DFT results

Sc2CF2 MXene by PET-MAD-S 1.6+D3(BJ) (machine-learned potential) → volume 12.4 Å³ per atom
Y3Pt2PdIn2Sn (No. 38) by GGA-PBEsol → volume 20.9 Å³ per atom
BeCdZnTe3 (No. 156) by HSE → volume 28.7 Å³ per atom
Ni3AuSb8 (No. 148) by GGA-PBEsol → volume 21.0 Å³ per atom
Zr2Ti2As4TeSe3 (C2) by r²SCAN → volume 20.0 Å³ per atom
Li2SrAsH (No. 63) by GGA-PBEsol → volume 16.8 Å³ per atom
K2Cd2SSe2 (No. 12) by OFR2 → volume 28.8 Å³ per atom
Co2AgNi6Cu6 (No. 42) by GGA-PBEsol → volume 11.2 Å³ per atom
MgAg2SiTe2S2 (No. 5) by r²SCAN → volume 26.0 Å³ per atom
Fe2Ga3 (No. 164) by r²SCAN → volume 14.8 Å³ per atom
MnCo2 (Cmcm) by MEAM (force field) → volume 11.2 Å³ per atom
TbAg2Si2 (No. 139) by GGA-PBEsol → volume 17.9 Å³ per atom; vs lab value: volume = 18.29 Å³/atom (diffraction)
Cu2Sn3 (No. 194) by GGA-PBEsol → volume 20.3 Å³ per atom
Ti4MoNi (No. 123) by r²SCAN → volume 15.3 Å³ per atom
ZnAlGaSiAs4 (No. 82) by SevenNet-0+D3(BJ) (machine-learned potential) → volume 22.3 Å³ per atom
Mg2Ag3PdZn2 (Fmmm) by SG4 → volume 15.8 Å³ per atom
Pd5NiGeSi2 (Amm2) by r2SCAN+rVV10 → volume 13.8 Å³ per atom
Ba2Hf3O8 (No. 12) by MACE-MPA-0 (machine-learned potential) → volume 16.7 Å³ per atom
ordered Al0.5In1.5O3 (No. 44) by SevenNet-0 (machine-learned potential) → volume 13.3 Å³ per atom
PtCu3Zn (No. 12) by vdW-DF-C09 → volume 12.6 Å³ per atom
Al2InGaTeSeS2 (No. 6) by r²SCAN → volume 27.6 Å³ per atom
CsMg4As3 (No. 123) by TM → volume 26.1 Å³ per atom
Cd2OS (I-42d) by HSE → volume 20.5 Å³ per atom
Nb2Co2GaSb (No. 122) by SevenNet-l3i5+D3(BJ) (machine-learned potential) → volume 16.5 Å³ per atom